Formula & Symmetry & Case & expt. & Functional & Volume [Å³ per atom] \\
\hline
InGaSe2 & R3m & +3.6% uniaxial strain along [11-20] & - & SevenNet-l3i5+D3(BJ) (machine-learned potential) & 27.2 \\
TiHfPb$_{2}$O$_{6}$ & R3m & - & - & MACE-MPA-0 (machine-learned potential) & 13.7 \\
ZnMgO$_{2}$ & P4/mmm & +2% equibiaxial strain in (001) & - & PET-OMAD-S (machine-learned potential) & 9.8 \\
Zn$_{5}$Sb & R32 & - & - & GGA-PBEsol & 18.5 \\
Ni$_{6}$FeMn & P4/mmm & - & - & DFT-LDA & 10.3 \\
CsCl-type CsI & Pm-3m & - & volume = 47.62 Å³/atom (diffraction) & GGA-PBE & 51.7 \\
WTiN$_{2}$ & P4/mmm & - & - & SevenNet-l3i5 (machine-learned potential) & 10.0 \\
Al$_{2}$BiLaO$_{6}$ & R32 & -0.75% equibiaxial strain in (0001) & - & CHGNet 0.3.0+D3(BJ) (machine-learned potential) & 10.8 \\
Zn5S3Se2 & Cm & +2% uniaxial strain along [001] & - & PET-MAD-S 1.6 (machine-learned potential) & 21.0 \\
Al5As4Sb & R3m & -0.8% uniaxial strain along [0001] & - & GGA-PBEsol & 24.0 \\
NiRuSi$_{4}$ & R-3m & - & - & r²SCAN & 13.9 \\
NbTa$_{2}$HfN$_{4}$ & P3m1 & ordered, space group P3m1, 10% unlike pairs & - & MACE-MPA-0 (machine-learned potential) & 11.0 \\
FeBiO$_{3}$ & R3m & - & FeBiO3 (R3c): volume = 12.47 Å³/atom (295 K, diffraction) & PET-OMat-S (machine-learned potential) & 13.5 \\
Pd$_{2}$LaSi$_{2}$ & I4/mmm & - & - & GGA-PBE & 18.5 \\
Ti2C & R-3m & -1% biaxial strain in the (10-10) plane & - & GGA-PBEsol & 12.7 \\
In2GaAlSe6 & R3 & - & - & MACE-MPA-0 (machine-learned potential) & 24.2 \\